{"compound": "TaMoIr3Co3 intermetallic", "space_group": "Amm2", "method": "MACE-MPA-0 (machine-learned potential)", "remark": "without LO-TO splitting", "ω_max(Γ) [cm⁻¹]": 210}
{"compound": "WMo2C3", "space_group": "P-6m2", "system": "at 3 GPa", "method": "DFT-r2SCAN", "remark": "without LO-TO splitting", "ω_max(Γ) [cm⁻¹]": 725}
{"compound": "rock-salt SiC", "system": "(001) in-plane biaxial strain of +2%", "method": "GFN1-xTB (tight binding)", "remark": "without LO-TO splitting", "ω_max(Γ) [cm⁻¹]": 397, "experiment": "unstrained SiC (3-layer polytype, F-43m): highest zone-centre phonon = 795 cm⁻¹ (Raman)"}
{"compound": "yttrium indium aluminum nitride (YIn3Al2N6)", "space_group": "Cm", "method": "PET-OMAD-S (machine-learned potential)", "remark": "without LO-TO splitting", "ω_max(Γ) [cm⁻¹]": 700}
{"compound": "GaBiO4", "space_group": "P3121", "method": "SevenNet-l3i5 (machine-learned potential)", "remark": "without LO-TO splitting", "ω_max(Γ) [cm⁻¹]": 673}
{"compound": "Ni2Nb2GeSi3", "space_group": "Pm", "method": "SevenNet-l3i5 (machine-learned potential)", "remark": "doubtful: it relaxed to a cell whose proportions differ from the given one's by over 8%; without LO-TO splitting", "ω_max(Γ) [cm⁻¹]": 388}
{"compound": "NbBGe2", "space_group": "R3m", "method": "PET-MAD-S 1.6 (machine-learned potential)", "remark": "without LO-TO splitting", "ω_max(Γ) [cm⁻¹]": 509}
{"compound": "lanthanum lutetium oxide (LaLuO3)", "space_group": "C2/m", "method": "MACE-MPA-0+D3(BJ) (machine-learned potential)", "remark": "without LO-TO splitting", "ω_max(Γ) [cm⁻¹]": 547}
{"compound": "lead zirconium ruthenium oxide (Pb2ZrRuO6)", "space_group": "Amm2", "method": "SevenNet-l3i5 (machine-learned potential)", "remark": "without LO-TO splitting", "ω_max(Γ) [cm⁻¹]": 712}
{"compound": "tungsten oxide (WO3)", "space_group": "P4/nmm", "system": "(001) in-plane biaxial strain of -3%", "method": "DFT-PBE", "remark": "without LO-TO splitting", "ω_max(Γ) [cm⁻¹]": 1107}
{"compound": "aluminum tantalum oxide (AlTaO4)", "space_group": "P-4m2", "method": "DFT-PBEsol", "remark": "without LO-TO splitting", "ω_max(Γ) [cm⁻¹]": 771}
{"compound": "CrTiCN", "space_group": "R3m", "method": "PET-OMat-S (machine-learned potential)", "remark": "without LO-TO splitting", "ω_max(Γ) [cm⁻¹]": 667}